Computed values

According to rev-vdW-DF2, the cadmium sulfide CdS [P3221] has a highest zone-centre vibration of the computed cell of 284.9 cm⁻¹.

According to r²SCAN, HIRb2Se [P21/m] has a volume of 38 Å³ per atom.

At the HSE06 level, the magnesium scandium hafnium oxide MgSc2HfO6 [R3] shows a theoretical smallest direct gap of 6.487 eV.

According to PBEsol0, Li2GaBSe4 [I-4] has a theoretical smallest direct gap of 4.024 eV.

According to PBEsol+SOC, awaruite (FeNi3) has a density of states within about 0.2 eV of the Fermi level of 0.791 states/eV per atom, a largest spin moment on one atom of 2.854 μB and a largest orbital moment on one atom, in size of 0.056 μB. In the lab, it shows an ordered moment of 2.97 μB (for Fe, neutron diffraction).

According to r²SCAN+SOC, the cesium molybdenum fluoride Cs2MoF5 [P4/mmm] (-1.5% biaxial strain in the (001) plane) (remark: not the ground state) has a net magnetic moment of 0.4 μB per atom.

At the CHGNet 0.3.0+D3(BJ) (machine-learned potential) level, the hafnium vanadium iodide HfVI6 [C2/m] (+0.75% biaxial strain in the (0001) plane) shows a highest zone-centre vibration of the computed cell of 136.9 cm⁻¹, an energy relative to the unstrained cell of 0.217 meV/atom and a mean in-plane stress, positive in tension of 0.145 GPa.

According to HSE06, the calcium scandium selenide Ca2ScSe3 [C2/m] has a volume of 24 Å³ per atom.

According to PBEsol, BaAg2Si2 [I4/mmm] (on the lattice of BaAg2Ge2) (remark: without LO-TO splitting) has a highest zone-center phonon frequency of 298 cm⁻¹.

According to HSE06, BaSrMg2Si2 [P4mm] has a volume of 27 Å³ per atom.

At the AM05 level, Cl6Cs2Si [Fm-3m] shows a volume of 32 Å³ per atom.

According to PBEsol, BaScPt2Zn intermetallic [I-4m2] has a resistivity times mean free path, ρλ (in the basal plane) of 21.54 10⁻¹⁶ Ω m², a resistivity times mean free path, ρλ (along c) of 15.75 10⁻¹⁶ Ω m², a Poisson's ratio (Hill average) of 0.363, a longitudinal speed of sound in a polycrystal of 3.509 km/s, a transverse speed of sound in a polycrystal of 1.628 km/s and an elastic Debye temperature of 196.1 K.

According to GW (G₀W₀@r²SCAN), HfZrSnS6 [Cm] (+2% biaxial strain in the (001) plane, other dimensions held) has a theoretical band gap of 1.6 eV.

According to PBEsol, La3S2Se [P-3m1] has a resistivity at 300 K of 19 μΩ cm.

At the PET-OMat-S (machine-learned potential) level, AgRh4Ti5 [P4/mmm] shows a formation energy of -0.6 eV per atom.

At the HSE06 level, ZnO [F-43m] shows a volume of 12 Å³ per atom. In the lab, ZnO (P63mc) shows a volume of 11.90 Å³/atom (298 K, diffraction).